Volume, by material and method

LiTbP4O12 (C2/c): measured: 12.45 Å³/atom (293 K, diffraction) | calculated: r2SCAN meta-GGA 12.3 Å³/atom
C4H7CdN3O6S (P-1): measured: 10.89 Å³/atom (298 K, diffraction) | calculated: r2SCAN+rVV10 10.32 Å³/atom
C14H14Cu2I2N4 (P-1): measured: 11.64 Å³/atom (150 K, diffraction) | calculated: r2SCAN+rVV10 11.32 Å³/atom
Cr2Te4O11 (P21/c): measured: 14.93 Å³/atom (diffraction) | calculated: r2SCAN meta-GGA 15.1 Å³/atom; r2SCAN+U 15.14 Å³/atom